First-principles data

According to hybrid DFT (HSE06), Fe6GeGa (space group P-6m2, hexagonal) has a total magnetic moment per atom of 2.20 μB/atom.

According to hybrid DFT (HSE06), VHfO4 (space group C2/m, monoclinic) has a total magnetic moment per atom of 0.17 μB/atom.

According to TASK, NaErCl4 (space group P2/c) has a total magnetic moment per atom of 0.50 μB/atom.

At the rVV10 level, a 2D slab of OsO2Cl2 (space group I4/mmm, tetragonal) (2-layer slab) (remark: doubtful: the cells may be in different spin or electronic states, so their differences needn't come from the stated change) shows a total magnetic moment per atom of 0.00 μB/atom.

At the vdW-DF-cx level, ScCo2Zn (space group Cmcm) shows a total magnetic moment per atom of 0.00 μB/atom.

At the r²SCAN+rVV10 level, Ni7Y2 (space group R-3m, rhombohedral) shows a total magnetic moment per atom of 0.20 μB/atom. In experiments on it, the net moment is 0.0622 μB/atom.

According to hybrid DFT (HSE06), NiMn2RhSe8 (space group C2/m, monoclinic) (remark: not the ground state) has a total magnetic moment per atom of 0.46 μB/atom.

According to TASK, the (100) surface of CrPd2Au6 (space group C2/m) (11.5 Å film) (remark: not the ground state) has a total magnetic moment per atom of 0.49 μB/atom.

According to HISS, AlRuCrHf (space group F-43m, cubic) has a total magnetic moment per atom of 0.75 μB/atom.

At the GAM level, RhCo3Ir2 (space group Pmm2, orthorhombic) shows a total magnetic moment per atom of 1.10 μB/atom.

According to DFT (PBEsol), Cu3CoMg2O6 (space group Pm, monoclinic) has a total magnetic moment per atom of 0.13 μB/atom.

At the DFT (PBEsol) level, a (100) thin film of CuSrO2 (ca. 9 Å thick, outermost copper exchanged for nickel) shows a total magnetic moment per atom of 0.06 μB/atom.